First-principles data

| crystal | space group | case | experimental value | method | remark | result |
|---|---|---|---|---|---|---|
| CuSO4 | - | sheet | - | PBEsol+SOC | - | largest single-site spin moment (m<sub>max</sub>) 0.576 μB; largest single-atom μ<sub>orb</sub> (magnitude) 0.056 μB |
| indium aluminum selenide InAlSe<sub>2</sub> | I4/mcm, tetragonal | Cl<sub>Se</sub> center, 1 out of 16 | - | DFT (PBEsol) | - | density of electronic states g(E) within roughly 0.4 eV on either side of the Fermi level 0.054 states/eV per atom |
| intermetallic LaY<sub>5</sub>Bi<sub>6</sub>(010) surface | C2/m, monoclinic | film 13.4 angstroms in thickness | - | PET-OMAD-S (machine-learned potential) | - | surface energy γ 0.96 J m-2 |
| intermetallic YZn<sub>3</sub> | - | (001) thin film, thickness ≈ 10 Å, Li substituted for the outermost Zn | - | hybrid DFT (HSE06) | - | workfunction 2.57 eV |
| intermetallic Pd<sub>4</sub>Au<sub>5</sub>(010) surface | Immm, orthorhombic | film 8.5 angstroms in thickness | - | mTASK | - | workfunction 4.22 eV |
| intermetallic Pd<sub>3</sub>CuZn | Cmcm, orthorhombic | - | - | GAM | doubtful | density of electronic states g(E) within roughly 0.2 eV on either side of the Fermi level 0.373 states/eV per atom |
| HgZn<sub>4</sub>STe<sub>4</sub> | R3m, rhombohedral | - | - | DFT (PBEsol) | - | min. optical phonon freq. at Γ (imag. as negative) 19.64 cm^-1 |
| Co4NiCu | R3 | neutral C interstitial, 24-atom cell | - | DFT (PBEsol) | doubtful | total magnetic moment per cell 26.17 μB |
| Co5Ni3Si4 | Pm | neutral Ni vacancy (site 2 of 3), 24-atom cell, from the pure elements | - | DFT (PBEsol) | - | defect formation enthalpy ΔH<sub>f</sub> 1.29 eV |
| V2WMo2 | R-3m | - | - | MACE-MPA-0 (machine-learned potential) | - | min. optical phonon freq. at Γ (imag. as negative) 171.2 cm^-1 |
| lanthanum gallium antimonide La<sub>4</sub>GaSb | C2/c, monoclinic | (100) face, film 8.2 angstroms in thickness | - | MACE-MPA-0 (machine-learned potential) | - | surface energy γ 0.81 J m-2 |
| NbW2S3Se3 | P3m1 | neutral Se vacancy (site 1 of 3), 36-atom cell, from the pure elements | - | MS-B86bl | doubtful: it includes the strain energy of another functional's geometry | defect formation enthalpy ΔH<sub>f</sub> 1.65 eV |
| Ac<sub>2</sub>S<sub>2</sub>Te(11-20) surface | P-3m1, trigonal | film 7.3 angstroms in thickness | - | HISS | doubtful: it includes the strain energy of another functional's geometry | surface energy γ 0.73 J m-2 |
| fluorite-type PtGa2 | Fm-3m | - | volume = 17.21 Å³/atom (diffraction) | DFT (r2SCAN) | - | V/N 17.4 Å³/atom |
| anti-ThCr2Si2-type La<sub>2</sub>BiO<sub>2</sub> | - | V<sub>O</sub><sup>×</sup> center, vs. pure elements, 25 atoms/cell | - | DFT (r2SCAN) | - | defect formation enthalpy ΔH<sub>f</sub> 6.12 eV |
| NdIrInAl<sub>3</sub>Ga | Fmmm, orthorhombic | - | - | DFT (PBEsol) | not the ground state | calculated band gap E<sub>g</sub> 0.00 eV |
| zinc selenide ZnSe | P4<sub>2</sub>/mnm, tetragonal | - | ZnSe (phase not stated): refractive index = 2.39 (single crystal, at 10600 nm, cubic) | DFT (r2SCAN) | doubtful: the k-mesh, or the interpolation on it, may be too coarse | R at 589 nm 22.22 %; refractive index at 589 nm 2.783; 589 nm extinction coefficient 0.042 |
| intermetallic LaCoAl(010) surface | C2/m, monoclinic | film 6.6 angstroms in thickness | - | DFT (PBEsol) | - | workfunction 3.29 eV |
| Sn<sub>5</sub>STe<sub>4</sub> | R-3m, rhombohedral | - | - | PET-MAD-S 1.6 (machine-learned potential) | - | V/N 30.8 Å³/atom |
| CaCu<sub>2</sub>GeS<sub>4</sub>(100) surface | I-42m, tetragonal | film 14.5 angstroms in thickness | - | r2SCAN+rVV10 | - | surface energy γ 0.82 J m-2 |
| Cs2TlCl5 | I4mm | - | - | BEEF-vdW | - | calculated widest gap in the density of states around E<sub>F</sub> 2.302 eV; calculated electronic gap between occupied and empty levels 2.302 eV |
| potassium sodium hydride K<sub>3</sub>NaH<sub>4</sub> | Pm-3m, cubic | - | - | DFT (LDA) | - | V/N 18.8 Å³/atom |
| intermetallic TiPd<sub>6</sub>In | P4/mmm, tetragonal | Nb<sub>Ti</sub> center, 1 out of 4 | - | DFT (r2SCAN) | - | density of electronic states g(E) within roughly 0.4 eV on either side of the Fermi level 0.359 states/eV per atom |
| intermetallic ScZrRuIn | P4mm, tetragonal | Ti<sub>Sc</sub> center, 1 out of 8 | - | hybrid DFT (HSE06) | - | calculated electronic gap between occupied and empty levels 0.000 eV |